Computed values

formula; space group; case; theory; remark; result; lab value
RuNi8; I4/mmm; -; r2SCAN meta-GGA; -; "electronic DOS in a window of about ±0.4 eV centered on the Fermi energy 0.978 states/eV per atom; spin polarization near the Fermi level -57.50 %; maximum atom-resolved spin moment 1.604 μ_B"; -
Sb2S2Te; No. 166; free-standing 2D crystal, 1 layer; r2SCAN+D4; -; electron affinity (EA) 4.80 eV; -
MnAl; Pm-3m; Re substituting for Al, 1 in 16; vdW-DF-cx; doubtful: it includes the strain energy of another functional's geometry; substitutional energy 1.04 eV; -
Fe4CoGa; No. 123; -; PET-OMat-S (machine-learned potential); -; mean atomic volume 11.8 Å³/atom; -
Al7P4As3; No. 146; Si on the P site (site 2 of 2), 1 in 12; r2SCAN meta-GGA; -; "unit-cell edge length a 10.44 angstrom; cell length c 9.631 angstrom; mean dopant-site bond length (CN = 4) 2.422 angstrom; ΔV/V (per-atom volumes) 0.684 %"; -
Ca4IrO6; No. 167; Y on the Ca site (8-fold site), 1 in 16; r2SCAN meta-GGA; -; "total magnetization of the cell 3 μ_B; maximum atom-resolved spin moment 0.452 μ_B"; -
Rh2Sn3Pb; Fmm2; -; HSE06 hybrid DFT; -; "electronic DOS in a window of about ±0.4 eV centered on the Fermi energy 0.349 states/eV per atom; energy of mixing ΔE_mix (reference states: RhSn2 and RhPb2, both in space group I4/mcm) 16.53 meV/atom"; -
HgZn3SSe3; Cm; (010) surface, 6.0 Å film; r2SCAN meta-GGA; -; electron affinity (EA) 3.96 eV; -
LaIrNi2; No. 160; -; SOGGA; -; electronic DOS in a window of about ±0.4 eV centered on the Fermi energy 0.875 states/eV per atom; -
Cd3Zn2S5; No. 8; -; HSE06 hybrid DFT; -; "ρ_calc 4.510 g/cm3; nearest-neighbor distance averaged over all atoms 2.409 angstrom; unit-cell edge length a 13.40 angstrom; b-axis length 4.011 angstrom; cell length c 9.883 angstrom; conventional-cell β 119.4 degrees"; -
Ca4PBr5; No. 12; -; HSE06 hybrid DFT; -; "calculated E_g (direct) 3.022 eV; directional harmonic mean hole mass ⟨1/m_h*⟩⁻¹ 0.870 m_0"; -
HfTi2Zn3(101) slab; No. 123; 12.0 Å film; DFT (PBEsol); -; surface energy σ 2.17 J m⁻²; -
ZrRhCuSi2; I-4m2; neutral Zr-on-Rh antisite, 25-atom cell; optB86b-vdW; -; electronic DOS in a window of about ±0.4 eV centered on the Fermi energy 0.468 states/eV per atom; -
InGaSeTe; No. 156; neutral Ga-on-In antisite (site 3 of 3), 36-atom cell; r2SCAN+D3(BJ); -; "average nearest-neighbor outward relaxation at the defect site -0.158 angstrom; maximum host-atom displacement Δr_max 0.164 angstrom"; -
CaRuO3; No. 167; -; HSE12; -; calculated E_g 0.00 eV; CaRuO3 (Pnma): band gap 0 eV (a metal, no gap)
Rh2WO6; P42/mnm; (001) surface, 9.0 Å film; PBEsol+DMFT; -; "largest persistent d-electron local moment in the paramagnet 0.041 μ_B; largest instantaneous d-shell magnetic moment 1.080 μ_B"; -
YNiZn3; P21/m; (010) surface, 4.0 Å film; DFT (PBEsol); -; surface energy σ 1.32 J m⁻²; -
Pd6Sn2Si(10-10) slab; No. 189; 6.0 Å film; HSE06 hybrid DFT; -; electronic DOS in a window of about ±0.2 eV centered on the Fermi energy 0.253 states/eV per atom; -
Ca2GaAl2; No. 12; neutral Al-site vacancy (4-fold site), 30-atom cell, from the pure elements; PBEsol+D3; doubtful: it includes the strain energy of another functional's geometry; defect formation enthalpy ΔH_f 1.37 eV; -
3R-TaSe2; R3m; Bi substituting for Ta, 11.1% Bi; rVV10; -; electronic DOS in a window of about ±0.4 eV centered on the Fermi energy 0.591 states/eV per atom; -
RhSb3Se6S2; No. 12; -; LAK; doubtful: it includes the strain energy of another functional's geometry; enthalpy of formation -0.20 eV atom⁻¹; -
rock-salt SnTe; Fm-3m; -; mBEEF; -; mean atomic volume 31.5 Å³/atom; volume 31.55 Å³/atom (diffraction)
ScZrZn2; Fm-3m; neutral Zn-on-Sc antisite, 32-atom cell, from the pure elements; DFT-LDA; doubtful: it includes the strain energy of another functional's geometry; defect formation enthalpy ΔH_f 1.07 eV; -
Hf3Ti2Se10; -; sheet; HSE06 hybrid DFT; -; electron affinity (EA) 5.10 eV; -